Within r2SCAN, Cd2SnGeAs4 (I-42m) is found to have a lattice constant a of 5.905 Å, a lattice constant c of 12.29 Å, a density of 5.545 g/cm³, a mean distance to the nearest neighbour of 2.531 Å and a shortest distance between two atoms of 2.466 Å.
Sn on the Mg site (Sn_{Mg}) (next to 3 Mg, 1 Pd and 3 Rh) in Mg6PdRh2 (P-3m1) (1 in every 24 substituted) was studied in r2SCAN, where its lattice constant a equals 4.534 Å, its lattice constant c equals 8.489 Å, its mean distance from the doped site to its 7 nearest neighbours equals 2.761 Å and its change in volume per atom equals 0.453 %.
Within PBEsol, Fe on the Ir site (Fe_{Ir}) in IrNi5Rh2 (I4/mmm) (1 in every 4 substituted) is found to have a lattice constant a of 5.121 Å, a lattice constant c of 7.126 Å, a mean distance from the doped site to its 12 nearest neighbours of 2.523 Å and a change in volume per atom of -0.780 %.
Sc substituting for Ta in TaRuNiCu (Pmmm) (1 in 8) was studied in r2SCAN, where its lattice constant a equals 3.528 Å, its lattice constant b equals 3.787 Å, its lattice constant c equals 3.953 Å, its mean distance from the doped site to its 12 nearest neighbours equals 2.688 Å and its change in volume per atom equals 0.218 %.
Within r2SCAN, S on the N site (S_{N}) in N2NbTa (P-3m1) (12.5% S-doped) is found to have a lattice constant a of 2.968 Å, a lattice constant c of 5.986 Å, a mean distance from the doped site to its 6 nearest neighbours of 2.372 Å and a change in volume per atom of 5.433 %.
Pb on the Tl site (Pb_{Tl}) (12-fold site) in AgTe2Tl3 (P21/c) (1 in every 12 substituted) was studied in r2SCAN, where its lattice constant a equals 11.22 Å, its lattice constant b equals 7.480 Å, its lattice constant c equals 10.09 Å, its mean distance from the doped site to its 12 nearest neighbours equals 3.577 Å and its change in volume per atom equals -0.705 %.
Zn on the Al site (Zn_{Al}) in Al4CoNi3 (Cmmm) (6.25% Zn-doped) was studied in PBEsol, where its lattice constant a equals 5.685 Å, its lattice constant b equals 11.51 Å, its lattice constant c equals 2.838 Å, its mean distance from the doped site to its 8 nearest neighbours equals 2.491 Å and its change in volume per atom equals -0.144 %.
Within r2SCAN, Bi on the Sb site (Bi_{Sb}) (next to 2 Mo, 3 Sb and 1 V) in MoSb4V (Cm) (1 in every 24 substituted) is found to have a lattice constant a of 10.07 Å, a lattice constant b of 3.632 Å, a lattice constant c of 8.116 Å, a mean distance from the doped site to its 6 nearest neighbours of 2.904 Å and a change in volume per atom of 0.603 %.
A sheet of TaMoReS6 was studied in r2SCAN, where its lattice constant a equals 3.205 Å, its lattice constant b equals 16.63 Å and its height between the outermost atoms equals 3.153 Å.
Within r2SCAN, Cl on the Se site (Cl_{Se}) (next to 1 Hf and 2 Ti) in a sheet of HfSe8Ti2V (1 in every 16 substituted) is found to have a lattice constant a of 6.220 Å, a lattice constant b of 7.225 Å, a height between the outermost atoms of 3.105 Å, a mean distance from the doped site to its 3 nearest neighbours of 2.658 Å and a change in area per atom of 1.248 %.
SZr2 (P-3m1) was studied in r2SCAN, where its lattice constant a equals 3.527 Å and its lattice constant c equals 5.658 Å.
Within r2SCAN, Si on the P site (Si_{P}) in BaO8P2Y (P-3m1) (1 in every 6 substituted) is found to have a lattice constant a of 5.404 Å, a lattice constant c of 7.663 Å, a mean distance from the doped site to its 4 nearest neighbours of 1.617 Å and a change in volume per atom of 0.713 %.
Within r2SCAN, BNi3Zn2 (C2/m) is found to have a lattice constant a of 16.77 Å, a lattice constant b of 2.608 Å and a lattice constant c of 6.118 Å.
HfN2SiZr3 (C2) was studied in r2SCAN, where its lattice constant a equals 6.895 Å, its lattice constant b equals 9.622 Å, its lattice constant c equals 4.884 Å, its density equals 7.384 g/cm³, its mean distance to the nearest neighbour equals 2.223 Å and its mean distance from Si to its 6 nearest neighbours equals 2.492 Å.
Within HSE06, AgLa2OP2 (C2/m) is found to have a lattice constant a of 15.21 Å, a lattice constant b of 4.341 Å, a lattice constant c of 10.16 Å, a density of 6.091 g/cm³, a mean distance to the nearest neighbour of 2.398 Å and a β of the conventional cell of 131.1 °.
Within r2SCAN, Ca3CrN3 (Cmcm) is found to have a lattice constant a of 8.428 Å, a lattice constant b of 10.21 Å, a lattice constant c of 5.019 Å, a density of 3.294 g/cm³, a mean distance to the nearest neighbour of 2.040 Å and a shortest distance between two atoms of 1.755 Å. Experiment gives it a = 8.503, b = 10.284, c = 5.032 Å (diffraction, on the paper's own axes).
Within PBEsol, Pt on the Ni site (Pt_{Ni}) (next to 4 Fe, 4 Mn and 4 Ni) in Fe3Mn2Ni2Pd3 (P4mm) (12.5% Pt-doped) (remark: not the ground state) is found to have a lattice constant a of 2.694 Å, a lattice constant c of 17.65 Å, a mean distance from the doped site to its 12 nearest neighbours of 2.619 Å and a change in volume per atom of 1.125 %.
Within r2SCAN, I on the Se site (I_{Se}) in Cd4SSe2Te (I-42m) (1 in every 8 substituted) is found to have a lattice constant a of 6.241 Å, a lattice constant c of 12.44 Å, a mean distance from the doped site to its 4 nearest neighbours of 3.044 Å and a change in volume per atom of 3.048 %.
Within r2SCAN+D3(BJ), Hf on the Ti site (Hf_{Ti}) in 1T-Se2Ti (25% Hf-doped) is found to have a lattice constant a of 3.595 Å, a lattice constant c of 6.083 Å, a mean distance from the doped site to its 6 nearest neighbours of 2.632 Å and a change in volume per atom of 4.196 %.
Si on the P site (Si_{P}) in CuIn3P2Te2 (P-4m2) (1 in every 8 substituted) was studied in r2SCAN, where its lattice constant a equals 4.276 Å, its lattice constant c equals 12.27 Å, its mean distance from the doped site to its 4 nearest neighbours equals 2.554 Å and its change in volume per atom equals 0.377 %.
Ge4P4Ru (P1) was studied in HSE06, where its lattice constant a equals 8.871 Å, its lattice constant b equals 9.440 Å and its lattice constant c equals 9.789 Å.
Al6TaTi5 (Cmmm) was studied in r2SCAN, where its lattice constant a equals 5.618 Å, its lattice constant b equals 8.150 Å and its lattice constant c equals 8.448 Å.
Pb on the Sb site (Pb_{Sb}) (7-fold site) in RbSb (P212121) (1 in every 16 substituted) was studied in HSE06, where its lattice constant a equals 7.267 Å, its lattice constant b equals 7.490 Å, its lattice constant c equals 12.97 Å, its mean distance from the doped site to its 2 nearest neighbours equals 2.975 Å and its change in volume per atom equals 0.703 %.
Within r2SCAN, Mn on the Fe site (Mn_{Fe}) (next to 4 Co and 4 Fe) in inverse Heusler CoFe2Ge (1 in every 16 substituted) is found to have a lattice constant a of 5.694 Å, a mean distance from the doped site to its 8 nearest neighbours of 2.497 Å and a change in volume per atom of 0.257 %.